Computed values

monoclinic C7H4BrNS (space group No. 4), pressurized to 4.5 GPa / r2SCAN+D3(BJ) / CBM effective mass: 1.35 m_0
Mg2ErMn6Ni3 (space group P-1) / DFT (PBE) / V/N: 14.5 Å³ per atom
rhombohedral BiCaO3 (space group No. 148) / r2SCAN+D3(BJ) / directional harmonic mean hole mass ⟨1/mh*⟩⁻¹: 1.323 m_0 / median of the energy distribution of optical transitions: 4.797 eV
MoO3-II (space group P21/m), +4.5% shear strain between [100] and [010] / r2SCAN+rVV10 / optical absorption threshold at 10 per micron: 3.353 eV / reflectance (589 nm): 20.54 % / index of refraction at 589 nm: 2.658 / k (589 nm): 0.000 / index of refraction at 193 nm: 1.613 / k (193 nm): 1.302; vs measured: unstrained MoO3 (Pnma): refractive index = 2.3
monoclinic AgPd (space group No. 11) / HISS / DOS within ~0.2 eV of EF: 0.177 states/eV per atom / Fermi velocity averaged over the Fermi surface: 10.49 10⁵ m/s
rhombohedral AsInS2 (space group No. 160) / DFT (PBEsol) (remark: doubtful) / average high-frequency dielectric constant: 24.38 / orientationally averaged refractive index in the long-wavelength limit: 4.937
monoclinic Al4SSe5 (space group No. 12) / DFT (PBEsol) / V/N: 20.3 Å³ per atom
tetragonal MoW4Ta5 (space group No. 123) / TASK / DOS within ~0.2 eV of EF: 0.672 states/eV per atom
monoclinic SnCd3Si2O8 (space group No. 12) / DFT (r2SCAN) / median of the energy distribution of optical transitions: 7.297 eV
hexagonal NpN (space group No. 186) / hybrid DFT (HSE06) / largest single-site spin moment (m_max): 3.174 Bohr magnetons / energy relative to the rock-salt phase: 45.23 meV per atom; vs measured: NpN (Fm-3m): ordered moment = 1.4 μB (for Np, on a polycrystal)
Cd4MgSe5 (space group I-4) / MACE-MPA-0 (machine-learned potential) / lowest optical-branch frequency at the BZ center (negative for an imaginary mode): 45.47 cm-1
monoclinic Pt3NiCo4 (space group No. 8) / DFT (r2SCAN) / magnetization M: 1.23 μ_B/atom
PdAu2In6 (space group C2/m), Immm order / DFT (r2SCAN) / DOS within ~0.4 eV of EF: 0.331 states/eV per atom
tetragonal Ni3Pd2PtMn4 (space group No. 99) / MACE-MPA-0 (machine-learned potential) / elastic stiffness coefficient c44: 104.6 GPa / Poisson's ratio (Voigt–Reuss–Hill average): 0.355 / polycrystalline longitudinal elastic wave velocity vl: 4.911 km s⁻¹ / transverse wave speed cT in a polycrystalline solid: 2.330 km s⁻¹ / Debye temperature (elastic): 326.1 K
tetragonal CdZnSi2As4 (space group No. 82) / DFT (r2SCAN) / calculated Eg: 1.30 eV
rhombohedral BiAlMg2O6 (space group No. 146), ε_biax = +1.6% in the (0001) plane / DFT (PBEsol) / calculated lowest direct bandgap: 1.556 eV
Sr3GeO (space group Pnma), +1.5% biaxial strain in the (001) plane / DFT (PBEsol) / CBM effective mass: 0.14 m_0
tetragonal PtRu2Zr3 (space group No. 123) / vdW-DF3-opt2 (remark: doubtful) / DOS within ~0.2 eV of EF: 0.664 states/eV per atom
HfMnCoSn (space group F-43m) / DFT (r2SCAN) / modulus of rigidity (Hill average): 113.8 GPa / Hill-averaged Young's modulus: 283.5 GPa / elastic stiffness coefficient c11: 336.1 GPa / elastic stiffness coefficient c12: 110.5 GPa / elastic stiffness coefficient c44: 114.5 GPa
trigonal CrRbTeO6 (space group No. 149) / vdW-DF2 / magnetization M: 0.11 μ_B/atom
trigonal Ga3NAs2 (space group No. 156) / DFT (r2SCAN) / mass density: 5.480 g/cm^3 / average nearest-neighbor distance ⟨dNN⟩: 2.206 Å / lattice constant a: 3.758 Å / lattice parameter c: 18.48 Å / ⟨d⟩ from the As site to its 4 NNs: 2.387 Å
CrCu3 (space group Pmmn) / PBEsol+SOC (remark: not the ground state) / DOS within ~0.2 eV of EF: 0.720 states/eV per atom / largest single-site spin moment (m_max): 3.003 Bohr magnetons / maximum absolute local orbital moment: 0.023 Bohr magnetons
orthorhombic ZrCaO3, under uniaxial strain of +1.6% in the [010] direction / rigid-ion Morse (force field) / V/N: 13.0 Å³ per atom; vs measured: unstrained ZrCaO3 (Pnma): volume = 12.87 Å³/atom (diffraction)
orthorhombic PbO2 (space group No. 62), (010) biaxial strain, ε∥ = +1.5%, ε⊥ = 0 / hybrid DFT (HSE06) (remark: doubtful) / calculated lowest direct bandgap: 0.589 eV